{"compound": "Pt2Ni2AgRu3", "space_group": "Pmm2, #25", "method": "PET-OMat-S (machine-learned potential)", "average volume per atom [Å3/atom]": 14.0}
{"compound": "BaCaSeTe", "space_group": "R3m, #160", "method": "PET-OMAD-S+D3(BJ) (machine-learned potential)", "average volume per atom [Å3/atom]": 31.6}
{"compound": "HfZrTiS6", "space_group": "Cm, #8", "method": "rev-vdW-DF2", "average volume per atom [Å3/atom]": 21.1}
{"compound": "SrZrSb", "space_group": "I4/mmm, #139", "method": "PBEsol", "average volume per atom [Å3/atom]": 28.4}
{"compound": "ScInAl2N4", "space_group": "P3m1, #156", "system": "ε_[0001] = -2%, uniaxial", "method": "PET-OMat-S (machine-learned potential)", "average volume per atom [Å3/atom]": 12.8}
{"compound": "Ag2ZnBr2I2", "space_group": "P1, #1", "method": "PBEsol", "average volume per atom [Å3/atom]": 31.2}
{"compound": "Mn3Sn", "space_group": "Pm-3n, #223", "method": "LDA", "remark": "not the ground state; doubtful", "average volume per atom [Å3/atom]": 12.5, "measured": "Mn3Sn (P63/mmc): volume = 15.77 Å³/atom (diffraction)"}
{"compound": "Zr3TiSe", "space_group": "Pm-3m, #221", "method": "r2SCAN", "average volume per atom [Å3/atom]": 24.3}